{"compound": "Cs3ReF8", "space_group": "I4/mmm", "method": "hybrid DFT (HSE06)", "calculated smallest direct band-gap energy Eg,dir [eV]": 5.24}
{"compound": "La2PtSe", "space_group": "Cmcm", "method": "DFT (r2SCAN)", "formation enthalpy [eV per atom]": -1.7}
{"compound": "monoclinic MnSb2Se5", "space_group": "No. 11", "method": "r²SCAN+rVV10", "formation enthalpy [eV per atom]": -0.3}
{"compound": "trigonal BeScON", "space_group": "No. 156", "system": "(01-12) slab", "method": "DFT (r2SCAN)", "E_surf [J/m^2]": 1.3}
{"compound": "triclinic intermetallic Sc2Fe", "space_group": "No. 2", "system": "(11-1) slab", "method": "DFT (r2SCAN)", "E_surf [J/m^2]": 1.5}
{"compound": "ScFeC", "space_group": "P42/mmc", "method": "a learned potential, on a structure that the potential relaxed and DFT didn't", "mean atomic volume of the structure optimised with a machine-learned potential and not with DFT [Å³/atom]": 13.09, "energy of formation ΔEf from a machine-learned interatomic potential at the geometry optimized with that potential rather than DFT [eV per atom]": -0.252, "ML-potential decomposition energy (negative if stable, structure relaxed by the potential and not by DFT) [meV per atom]": 160}
{"compound": "CoFeF6", "space_group": "P6/m", "method": "r²SCAN+U", "E(trial's own order) − E(lowest order found, collinear or not) [meV per magnetic atom]": 9.9, "energy lowering due to spin noncollinearity with the structure frozen [meV per magnetic atom]": 10.4, "angle between the nearest non-collinear spins [deg]": 120, "energy lowering from the most stable collinear to a non-collinear spin structure [meV per magnetic atom]": 9.9, "energy gain of noncoplanar order over the lowest coplanar or collinear state [meV per magnetic atom]": 0.0, "energy of the FM state above the lowest magnetic order (collinear or noncollinear) [meV per magnetic atom]": 146}
{"compound": "orthorhombic Ca2In2O5 (calcium indium oxide)", "space_group": "No. 62", "method": "DFT (r2SCAN)", "bulk modulus [GPa]": 109}
{"compound": "orthorhombic Mn3B4 (manganese boride)", "space_group": "No. 71", "system": "(112) slab", "method": "DFT (r2SCAN)", "electron work function [eV]": 4.8}
{"compound": "zinc-blende MgSe", "space_group": "F-43m", "method": "DFT (r2SCAN)", "shear modulus of elasticity [GPa]": 18, "E [GPa]": 47}
{"compound": "monoclinic FeO (iron oxide)", "space_group": "No. 15", "method": "hybrid DFT (HSE06)", "volume per atom [Å³/atom]": 10, "experiment": "FeO (R-3m): volume 10.04 Å³/atom (12 K, diffraction)"}
{"compound": "monoclinic BAsO3Se", "space_group": "No. 12", "method": "r²SCAN+rVV10", "formation enthalpy [eV per atom]": -1.5}
{"compound": "orthorhombic AgCu2AsS4", "space_group": "No. 31", "method": "DFT (r2SCAN)", "volume per atom [Å³/atom]": 19}
{"compound": "monoclinic YMoAlC (yttrium molybdenum aluminum carbide)", "space_group": "No. 15", "method": "DFT (r2SCAN)", "volume per atom [Å³/atom]": 16}
{"compound": "tetragonal CsScGeSe4", "space_group": "No. 82", "system": "gap: G0W0, wavelength: 589, thickness: 500", "method": "r²SCAN with independent particles and G0W0's gap, at 589 nm", "real part of the refractive index at 589 nm (provided the direct gap exceeds the photon energy)": 2.21, "birefringence at 589 nm (if below the direct band gap)": 0.134}
{"compound": "monoclinic Ti4In3B2 (titanium indium boride)", "space_group": "No. 12", "method": "DFT (r2SCAN)", "calculated Eg [eV]": 0.0}
{"compound": "MnF2", "space_group": "Pbcn", "method": "r²SCAN+U", "magnetization M [μ_B/atom]": 0.0}
{"compound": "tetragonal K2Na2VMo3O12", "space_group": "No. 99", "method": "DFT (r2SCAN)", "ΔE vs. competing phases [meV per atom]": 38}
{"compound": "monoclinic Co2ClF3", "space_group": "No. 12", "method": "r²SCAN+U+rVV10", "formation enthalpy [eV per atom]": -2.0}
{"compound": "half-Heusler HfOsTe", "method": "r²SCAN+rVV10", "magnetization M [μ_B/atom]": 0.0}
{"compound": "tetragonal intermetallic Cr3Mn2", "space_group": "No. 139", "system": "(102) slab", "method": "r²SCAN+rVV10", "electron work function [eV]": 3.9}
{"compound": "tetragonal CdMn4O5 (cadmium manganese oxide)", "space_group": "No. 82", "method": "r²SCAN+U", "shear modulus of elasticity [GPa]": 23, "E [GPa]": 65}
{"compound": "tetragonal intermetallic Mn4Hg", "space_group": "No. 87", "method": "DFT (r2SCAN)", "formation enthalpy [eV per atom]": 0.0}
{"compound": "orthorhombic intermetallic CsNa2YBi2", "space_group": "No. 57", "method": "DFT (r2SCAN)", "magnetization M [μ_B/atom]": 0.0}
{"compound": "Y2TiN2", "space_group": "P1", "method": "DFT (r2SCAN)", "maximum atomic magnetic moment μ_max [μ_B]": 1.00, "spontaneous magnetization [T]": 0.00, "magnitude of the spin polarization at the Fermi level [%]": 0.00}
{"compound": "monoclinic Mg3Ti3O8 (magnesium titanium oxide)", "space_group": "No. 12", "method": "r²SCAN+U", "volume per atom [Å³/atom]": 11}
{"compound": "D019 Mn3Ga", "method": "DFT (r2SCAN)", "shear modulus of elasticity [GPa]": 61, "E [GPa]": 148}
{"compound": "Ba2MnSi2O7I", "space_group": "P4bm", "method": "hybrid DFT (HSE06)", "maximum atomic magnetic moment μ_max [μ_B]": 3.23, "spontaneous magnetization [T]": 0.00, "energy by which FM order is favored over the best competing order [meV per magnetic atom]": -69}
{"compound": "trigonal Li2Fe2Ru2O9 (lithium iron ruthenium oxide)", "space_group": "No. 165", "system": "(10-10) slab", "method": "DFT (r2SCAN)", "E_vac − E_VBM [eV]": 5.5}
{"compound": "orthorhombic Sc2SnO4 (scandium tin oxide)", "space_group": "No. 62", "method": "r²SCAN+rVV10", "ρ_calc [g/cc]": 5.10, "ΔE vs. competing phases [meV per atom]": 160, "energy of cohesion [eV per atom]": 6.38}
{"compound": "monoclinic Fe2AsSe3", "space_group": "No. 6", "system": "(110) slab", "method": "DFT (r2SCAN)", "E_surf [J/m^2]": 0.7}
{"compound": "monoclinic B2TeS2", "space_group": "No. 11", "method": "r²SCAN+rVV10", "ρ_calc [g/cc]": 3.90, "ΔE vs. competing phases [meV per atom]": 33, "energy of cohesion [eV per atom]": 4.61, "total DOS at the Fermi energy [per eV per atom]": 0.08}